Tl2ZnSnS4 (thallium zinc tin sulfide) in C2/m | PBE | average distance from the Sn site to its 6 nearest neighbors: 2.603 Å
hexagonal close-packed lithium metal, +1.2% biaxial strain in the (11-20) plane | MEAM (force field) (remark: without LO-TO splitting) | highest optical phonon frequency at Γ: 245 cm^-1
Zn3CdSSe3 in R3m | PBEsol (remark: doubtful: it includes the strain energy of another functional's geometry) | E_f: -0.66 eV atom⁻¹
GdNiAl3 in Pnma | PBE+U | volume: 17.8 Å³ per atom
Co2PdSi6 in Immm | r2SCAN | DOS near E_F (about ±0.2 eV): 0.271 states/eV per atom
Al2In4B2Sb3As5 in Amm2, +2.25% shear strain between [100] and [010] | r2SCAN | mean nearest-neighbor separation: 2.381 Å | smallest first-neighbour distance of aluminum: 2.449 Å | longest center-to-vertex distance in the Al coordination polyhedron: 2.619 Å
1T-HfSe2 in P-3m1 | GW (G₀W₀@LDA) | theoretical minimum direct energy gap: 2.012 eV [expt.: smallest direct gap 2.02 eV (1T, reflectivity)]
AlB5As6 in Amm2 | rev-vdW-DF2 | E_f: 0.47 eV atom⁻¹
Tl2201 in Cmce, -2.4% biaxial strain in the (001) plane, other dimensions held | PBE | mean nearest-neighbor separation: 2.139 Å | smallest first-neighbour distance of thallium: 2.026 Å | longest center-to-vertex distance in the Tl coordination polyhedron: 2.084 Å
germanium monoselenide, 2D sheet | LDA | hole conductivity effective mass (directional harmonic mean): 0.117 m₀
2H-cuprous aluminate in P63/mmc, +2.4% biaxial strain in the (0001) plane, other dimensions held | PBEsol (remark: without LO-TO splitting) | highest optical phonon frequency at Γ: 797 cm^-1 [expt.: unstrained CuAlO2 (delafossite, R-3m): highest zone-centre phonon 767 cm⁻¹ (powder, Raman spectroscopy)]
YGaN2 in P4/mmm, on the lattice of YInN2 | AM05 (remark: doubtful) | DOS near E_F (about ±0.2 eV): 0.162 states/eV per atom
SnPb4SSe4 in I4mm, +1% uniaxial strain along [100] | PBE0 | theoretical minimum direct energy gap: 0.958 eV
cubic perovskite potassium trifluorozincate, -0.75% uniaxial strain along [001] | PBE | theoretical band gap: 3.66 eV
TiSiO4 in I-4 | rigid-ion Morse (force field) | incompressibility: 109 GPa
PtPdSi2 (platinum palladium silicide) in Pmc21 | PBE | longest center-to-vertex distance in the Pd coordination polyhedron: 2.940 Å